Task: estimate the r2SCAN+rVV10 result for the (101̄0) surface plane of hexagonal MoNi₅ in #189 (3.8 Å film).
Answer: work function Φ 4.92 eV

Task: estimate the DFT-PBEsol result for the (100) surface plane of tetragonal UPAs in #129 (5.7 Å film).
Answer: work function Φ 3.80 eV

Q: What does DFT-r2SCAN give for the (101) surface plane of rutile vanadium dioxide in #136 (9.5 Å film)?
A: The net magnetization is 0.33 μ_B/atom.

Task: estimate the r2SCAN+SOC result for the (010) surface plane of monoclinic La₂AgF₈ in #12 (5.6 Å film).
Answer: density of states within about 0.2 eV of the Fermi energy 0.389 states/eV per atom

Q: What does DFT-r2SCAN give for the (11-20) surface of PdZnF6 in R-3 (7.5 Å film)?
A: The E_surf is 0.81 J/m^2.

Q: What does PET-MAD-S 1.6+D3(BJ) (machine-learned potential) give for rhombohedral ordered ZnSn₀.₅Ge₀.₅S₃ in #146?
A: The V/N is 19.9 Å3/atom.

Q: What does SCAN+rVV10 give for a neutral Si interstitial in cubic IrPtSi in #216 (48-atom cell)?
A: The density of states within about 0.4 eV of the Fermi energy is 0.211 states/eV per atom.

Q: What does WC give for Se substituting for Br (4-fold site) in RbCu2Br3 in Cmcm (1 in 12) (remark: doubtful: it includes the strain energy of another functional's geometry)?
A: The ΔE_sub is 0.89 eV.

Q: What does DFT-HSE06 give for tetragonal Mg₂AgAlS₄ in #121?
A: The a is 5.726 angstrom, the c-axis lattice parameter is 10.76 angstrom, the density is 2.933 g/cm3, the mean NN distance is 2.347 angstrom and the shortest nearest-neighbor distance is 2.258 angstrom.

Task: estimate the r2SCAN+rVV10 result for Ag replacing Zn (site 3 of 3) in trigonal Cd₃Zn₃S₄Te₂ in #156 (1 in 12) (remark: doubtful: the moment doesn't fit the electron count, so bands are partly filled on this k-mesh).
Answer: M_tot per cell 0.556 Bohr magnetons and maximum site-projected spin moment 0.093 Bohr magnetons

Q: What does DFT-r2SCAN give for Ge substituting for Sb in BaSb2B2O7 in R32 (1 in 8)?
A: The ΔE_sub is 0.56 eV.

Q: What does DFT-r2SCAN give for monoclinic Cu₂Ni₃Pd₂ in #8?
A: The V/N is 12.2 Å3/atom.

Q: What does DFT-PBEsol give for Y5AgSe4 in C2/m?
A: The formation enthalpy is -1.55 eV per atom.

Q: What does PBEsol+DMFT give for Zn substituting for Ge in SrCo2GeP in I4mm (1 in 5)?
A: The largest persistent d-electron local moment in the paramagnet is 0.142 Bohr magnetons and the max. instantaneous d moment is 1.388 Bohr magnetons.

Q: What does DFT-HSE06 give for orthorhombic Nb₂Au in #69?
A: The theoretical bandgap is 0.00 eV.

Q: What does rigid-ion Morse (force field) give for cubic Ba₂TiSnO₆ in #225 (remark: doubtful)?
A: The enthalpy of mixing ΔH_mix from the P4mm end members BaTiO₃ and BaSnO₃ is -4.993 meV atom⁻¹.

Task: estimate the DFT (LDA) result for W substituting for Ti in TiRh2Sn in I4/mmm (1 in 8) (remark: doubtful: it includes the strain energy of another functional's geometry).
Answer: ΔE_sub 2.64 eV

Q: What does DFT-r2SCAN give for the (010) surface plane of orthorhombic Cd₂ZnS₂Te in #44 (8.4 Å film)?
A: The conduction band minimum below the vacuum level is 4.01 eV.

Task: estimate the DFT-HSE06 result for the (100) surface plane of tetragonal Sc₂Cu₂Sn in #127 (10.6 Å film) (remark: doubtful).
Answer: density of states within about 0.2 eV of the Fermi energy 0.567 states/eV per atom

Task: estimate the r2SCAN+SOC result for a neutral W vacancy in tetragonal TiWPt₂Si₄ in #123 (32-atom cell, from the pure elements).
Answer: formation enthalpy 0.85 eV

Task: estimate the DFT (LDA) result for a neutral Sr-on-Mg antisite defect in rhombohedral Sr₃MgAl₈ in #160 (48-atom cell, from the pure elements) (remark: doubtful: it includes the strain energy of another functional's geometry).
Answer: formation enthalpy -1.31 eV

Task: estimate the DFT-PBEsol result for the (112̄0) surface plane of hexagonal Sc₃Zr in #187 (6.5 Å film).
Answer: E_surf 1.42 J/m^2

Q: What does DFT-HSE06 give for CaSnZnCdO4 in Pm?
A: The formation enthalpy is -1.64 eV per atom.

Q: What does HSE12 give for Pt replacing Ti in monoclinic TiRuO₃ in #11 (1 in 8) (remark: doubtful)?
A: The theoretical largest spacing between adjacent energy levels near the Fermi level is 1.698 eV.

Task: estimate the DFT-r2SCAN result for Ba substituting for Rb in RbCuF3 in Cmmm (1 in 6).
Answer: a 8.186 angstrom, b lattice parameter 8.193 angstrom, c-axis lattice parameter 4.092 angstrom, ⟨dNN⟩ (dopant site, 12-fold coordination) 2.816 angstrom and relative change in mean atomic volume -1.732 %

Task: estimate the DFT-r2SCAN result for orthorhombic MoPt₂Cu in #65.
Answer: density of states within about 0.4 eV of the Fermi energy 0.563 states/eV per atom

Task: estimate the DFT-PBEsol result for Ge replacing Si in tetragonal V₅RuSi₂ in #115 (1 in 8).
Answer: density of states within about 0.4 eV of the Fermi energy 0.603 states/eV per atom

Task: estimate the AM05 result for the (010) surface of Ti2WCu4Al in P21/m (8.4 Å film).
Answer: density of states within about 0.2 eV of the Fermi energy 0.686 states/eV per atom

Q: What does r2SCAN+D3(BJ) give for Se substituting for S (site 5 of 8) in TaNb2WS8 in R3m (1 in 24)?
A: The density of states within about 0.4 eV of the Fermi energy is 0.507 states/eV per atom.

Task: estimate the DFT-PBEsol result for Pt replacing Cu in cubic YbPdCu₄ in #216 (1 in 16).
Answer: ΔE_sub -0.87 eV

When Zn2As2O7 (C2/c) is measured, the volume is 12.13 Å³/atom (240 K, diffraction).
Task: estimate the DFT-PBEsol result for Zn2As2O7 in P-1.
Answer: V/N 12.0 Å3/atom

In experiments on InGaS3 (P61), the band gap is 2.73 eV (imaging spectroscopic ellipsometry).
Q: What does DFT-HSE06 give for hexagonal InGaS₃ in #169?
A: The theoretical largest spacing between adjacent energy levels near the Fermi level is 3.248 eV and the theoretical energy gap between occupied and unoccupied states is 3.248 eV.